TaW2Mo5 (space group I4/mmm, #139), Zr_{W}, 1 in 8; HSE06; near-Fermi-level density of states (DOS, window half-width ≈ 0.4 eV): 0.385 states/eV per atom
PbCd3Se3S (space group Cm, #8); HSE06; volume per atom: 29.3 Å3/atom
Zr2Si (space group I4/mcm, #140), Zn_{Zr}, 1 in 16; OFR2; near-Fermi-level density of states (DOS, window half-width ≈ 0.4 eV): 0.649 states/eV per atom
RbNa2NiO2 (space group I4/mmm, #139); r2SCAN; total magnetic moment per atom: 0.17 μB/atom
Ir3Si (space group I4/mcm), (101) surface, 4.4 Å film; HSE06; near-Fermi-level density of states (DOS, window half-width ≈ 0.2 eV): 0.608 states/eV per atom
CoPTe (space group Pca21), (100) surface, 11.6 Å film; GW (G₀W₀@r2SCAN); calculated band gap E_g: 0.53 eV
Pd4GeSe8 (space group I-4m2, #119), Ge_{Se}^{0} (3-fold site), 26-atom cell; r2SCAN+rVV10; near-Fermi-level density of states (DOS, window half-width ≈ 0.4 eV): 0.459 states/eV per atom
NaH3O2 (space group Pbca, #61); LC-ωPBE; calculated largest spacing between adjacent energy levels near the Fermi level: 11.76 eV; calculated highest occupied to lowest unoccupied eigenvalue gap: 11.76 eV
ordered BaTe0.75Se0.25 (space group Im-3m, #229); LDA; hole effective mass (harmonic mean over directions): 0.209 m_e
Ge2SbSe3 (space group P-1, #2); rVV10; unit-cell parameter a: 3.804 Å; b-axis lattice constant: 8.220 Å; c: 10.51 Å
In2SnTeO8 (space group Cmmm), (010) surface, 7.0 Å film; HSE12s+SOC; calculated band gap E_g: 3.48 eV
Ta4MnSi (space group P4/mcc, #124), (101)-oriented surface, 5.8 Å film; LDA (remark: doubtful: it includes the strain energy of another functional's geometry); surface energy γ: 3.11 J m⁻²
ordered Mg0.5Cd0.5Se0.25Te0.75 (space group C2, #5), P_{Te} (site 2 of 3), 1 in 12; r2SCAN; unit-cell parameter a: 8.997 Å; b-axis lattice constant: 12.68 Å; c: 8.969 Å; average distance from the dopant site to its 4 nearest neighbors: 2.503 Å; volume change per atom: -2.043 %
Sc2InAlC (space group P4/mmm, #123), Cd_{In}, 1 in 6; r2SCAN; energy of substitution: 0.60 eV
LiCu2GaS4 (space group Fmm2, #42); r2SCAN; calculated band gap E_g: 0.00 eV
ordered Ge2.5Si0.5C (space group Pm, #6); r2SCAN; ⟨d_NN⟩ for Ge: 2.143 Å
CaMg2Cu4, (100)-oriented film, about 8 Å thick (on the ordered crystal's own axes), with Au for the outermost Cu; r2SCAN; work function: 4.20 eV
Hf2CuGa2 (space group P4/mbm, #127); PBEsol; formation energy: -0.44 eV/atom
MnPd6Bi (space group P4/mmm, #123), V_{Pd}^{0} (next to 4 Bi and 8 Pd), 32-atom cell, from the pure elements; r2SCAN+rVV10 (remark: doubtful: it includes the strain energy of another functional's geometry); energy of formation: 0.78 eV
Mg3ZnC4N8 (space group R-3m); HSE06; volume per atom: 10.9 Å3/atom
LaPdGa2Si (space group Imm2, #44), (010)-oriented surface, 12.6 Å film; HSE06; calculated band gap E_g: 0.00 eV
1T-HfSe2; r2SCAN+D3(BJ); unit-cell parameter a: 3.744 Å; c: 6.199 Å; vs observed: a = 3.742, c = 6.153 Å (powder X-ray diffraction)
ScAgTe2 (space group P-42_1m, #113), (001)-oriented surface, 18.2 Å film; HSE06; surface energy γ: 0.30 J m⁻²
LaCo2B2 (space group I4/mmm, #139); WC; calculated band gap E_g: 0.00 eV; vs observed: band gap 0 eV (metallic, no gap)